Simulation summary

According to rSCAN, bcc Ti has a volume per atom of 17.2 Å³ per atom. Experiment gives it a volume of 17.68 Å³/atom (298 K, diffraction).

At the MACE-MPA-0 (machine-learned potential) level, orthorhombic KRbTiCl5 (Pmmm, orthorhombic) (1 + 1 superlattice) shows a volume per atom of 31.1 Å³ per atom.

According to PET-OMat-S (machine-learned potential), monoclinic Ba2CPNI2 (Cm, monoclinic) has a volume per atom of 35.3 Å³ per atom.

According to GGA-PBEsol, tetragonal InP (P42/mnm, tetragonal) has a volume per atom of 26.8 Å³ per atom. Experimentally, InP (F-43m) has a volume of 25.27 Å³/atom (diffraction).

At the r²SCAN level, Ag2Zn2InGa (Pm) shows a volume per atom of 17.7 Å³ per atom.

At the EAM (force field) level, tetragonal Mo2CoPt (I4/mmm, tetragonal) shows a volume per atom of 14.7 Å³ per atom.

At the PET-MAD-S 1.6 (machine-learned potential) level, tetragonal Ti4ZnRh (P4/mmm, tetragonal) (1 + 1 superlattice) shows a volume per atom of 15.7 Å³ per atom.

At the GGA-PBEsol level, orthorhombic In3Ga3P4As2 (C222, orthorhombic) (2 + 2 superlattice) shows a volume per atom of 23.5 Å³ per atom.